Computed values

formula  symmetry  case  expt.  method  remark  result
rhombohedral C4 Ta1 Ti7  R3m, No. 160  neutral Ti vacancy (V_Ti) (site 3 of 3), calculated in a cell of 24 atoms  -  hybrid DFT (HSE06)  -  N(E) within ~0.4 eV of EF 0.376 states/eV per atom
monoclinic Ba1 Bi2 O4  C2/m, No. 12  2D sheet, thickness of 2 layers  -  rVV10  -  ionisation energy 4.81 eV
hexagonal N4 Nb1 Ta1 V2  P-6m2, No. 187  Ru atom occupying a Ta lattice site (Ru_Ta), 1 of 4 replaced  -  HISS+SOC  -  N(E) within ~0.4 eV of EF 0.112 states/eV per atom
monoclinic Al1 C1 La1 Y2  P2/m, No. 10  Ba atom occupying a La lattice site (Ba_La), 1 of 6 replaced  -  DFT (r2SCAN)  -  unit-cell edge length a 4.939 angstrom; cell parameter along the b axis 4.938 angstrom; lattice parameter c 5.223 angstrom; ⟨d⟩ from the doped site to its 2 NNs 2.780 angstrom; relative variation of the volume per atom 1.260 %
hexagonal Cu2 Y1 Zn3  P6/mmm, No. 191  Au atom occupying a Cu lattice site (Au_Cu), 1 of 12 replaced  -  mBEEF  doubtful: it includes the strain energy of another functional's geometry  substitution energy -0.73 eV
trigonal Cu1 In2 Ni1 Pd1 (11-20) surface  P3m1, No. 156  thickness t = 6.4 Å  -  DFT (PBEsol)  -  N(E) within ~0.2 eV of EF 0.575 states/eV per atom
monoclinic Bi1 In1 Sb2 Se6  Cm, No. 8  2D sheet, 1 ML  -  HSE06+D3  -  cleavage energy 0.23 J/m²
tetragonal N5 Ti2 V2 Zr1 (110) surface  I4/mmm, No. 139  thickness t = 4.2 Å  -  hybrid DFT (HSE06)  -  theoretical Eg 0.00 eV
rhombohedral Co3 Cu1 O8 Pd4  R-3m, No. 166  -  -  CHGNet 0.3.0 (machine-learned potential)  -  elastic constant C44 12.95 GPa; highest Γ-point phonon frequency of the simulation cell 460.3 cm^-1; enthalpy of mixing ΔH_mix from the R-3m end members PdCoO2 and PdCuO2 -7.772 meV per atom; νH 0.422; longitudinal sound speed in the polycrystalline material 5.092 km s⁻¹; transverse sound velocity vt of the polycrystalline aggregate 1.871 km s⁻¹
InAl2P2As  Cm  -  -  PET-OMat-S (machine-learned potential)  -  lowest zone-centre optic mode frequency (negative when imaginary) 79.05 cm^-1
Zn3SSe2  Cc  (010) surface, 5.9 Å film  -  DFT (r2SCAN)  -  theoretical lowest direct band-gap energy E_dir 2.534 eV
orthorhombic B3 Si1  Imma, No. 74  Tl atom occupying a Si lattice site (Tl_Si) (site 1 of 2), 1 of 16 replaced  undoped B3 Si1 (Imma): band gap = 2.0 eV (diffuse reflectance)  DFT (PBEsol)  doubtful: the cell isn't fully relaxed  theoretical widest band gap in the vicinity of the Fermi level 0.581 eV; theoretical HOMO-LUMO gap 0.000 eV
hexagonal As1 Se3 Ti3 (0001) surface  P63/m, No. 176  thickness t = 8.8 Å  -  DFT (PBEsol)  -  work function φ 4.49 eV
triclinic P10 Si7 Sr1  P1, No. 1  Ge atom occupying a P lattice site (Ge_P) (site 3 of 10), 1 of 20 replaced  -  r2SCAN+D3(BJ)-ATM  doubtful: it includes the strain energy of another functional's geometry  substitution energy 1.53 eV
hexagonal Fe3 Si1 W2 (10-10) surface  P63/mmc, No. 194  thickness t = 12.2 Å  -  DFT (r2SCAN)  doubtful  work function φ 4.67 eV
tetragonal Ag1 Au1 Co4 Zr6  I4/mmm, No. 139  -  -  DFT (r2SCAN)  -  E_f -0.19 eV atom⁻¹
monoclinic Cu2 Se2 Si1 Te2 Zn1  C2, No. 5  B atom occupying a Si lattice site (B_Si), 1 of 4 replaced  -  DFT (r2SCAN)  -  unit-cell edge length a 12.72 angstrom; cell parameter along the b axis 5.696 angstrom; lattice parameter c 5.683 angstrom; ⟨d⟩ from the doped site to its 4 NNs 2.215 angstrom; relative variation of the volume per atom -2.445 %
Nb3Mo2Ru  Cmmm  -  -  DFT (r2SCAN)  -  E_f -0.24 eV atom⁻¹
BaFe2P2O8  R-3  -  -  MACE-MPA-0 (machine-learned potential)  -  elastic constant C44 17.22 GPa; νH 0.333
Mg2Pd3Pb  C2/m  -  -  vdW-DF-cx  -  N(E) within ~0.4 eV of EF 0.378 states/eV per atom
Ag4CuZn5  P4/mmm  (110) surface, 4.2 Å film  -  DFT (r2SCAN)  doubtful  N(E) within ~0.2 eV of EF 0.290 states/eV per atom
Ag3Te2  P-421m  -  -  BLYP  -  N(E) within ~0.2 eV of EF 0.798 states/eV per atom
In3Al2Sb5  Imm2  (100) surface, 4.5 Å film  -  HSEsol  -  conduction band minimum below the vacuum level 3.61 eV
YNi3Zn2  Cmmm  neutral Ni vacancy (12-fold site), 36-atom cell  -  HSEsol  -  N(E) within ~0.4 eV of EF 0.448 states/eV per atom
hexagonal Pt3 W1  P63/mmc, No. 194  Nb atom occupying a W lattice site (Nb_W), 1 of 6 replaced  -  DFT (r2SCAN)  -  N(E) within ~0.4 eV of EF 0.527 states/eV per atom
tetragonal H2 Ra2 Te1 (101) surface  I4/mmm, No. 139  thickness t = 8.5 Å  -  DFT (PBEsol)  -  ionisation energy 2.67 eV
orthorhombic Al1 Mo5 Pt1 Ti1  Pmm2, No. 25  neutral Ti-on-Al antisite defect (Ti_Al), 32-atom simulation cell, with respect to the elemental phases  -  DFT (r2SCAN)  -  formation enthalpy 0.46 eV
trigonal C6 Hf1 Ta5  P-3m1, No. 164  neutral Hf vacancy (V_Hf), 48-atom simulation cell, with respect to the elemental phases  -  DFT (PBEsol)  -  formation enthalpy 6.40 eV
tetragonal Pd2 W1  I4/mmm, No. 139  neutral Pd-on-W antisite defect (Pd_W), 27-atom supercell, Pd-rich conditions  -  DFT (PBEsol)  -  formation enthalpy -0.14 eV
trigonal Au1 Bi1 In2 Sn1 (11-20) surface  P3m1, No. 156  thickness t = 6.8 Å  -  DFT-LDA  doubtful: it includes the strain energy of another functional's geometry  E_surf 0.62 J/m²
trigonal B2 C1 Co9 Sn3  P-3m1, No. 164  -  -  PET-OMat-S (machine-learned potential)  -  bulk modulus K 194 GPa
rhombohedral Cl1 Cs1 H1 Rb1  R3m, No. 160  neutral H vacancy (V_H), calculated in a cell of 28 atoms  -  DFT (r2SCAN)  -  mean outward displacement of first-shell atoms from the defect site 0.129 angstrom; largest host-atom relaxation distance 0.140 angstrom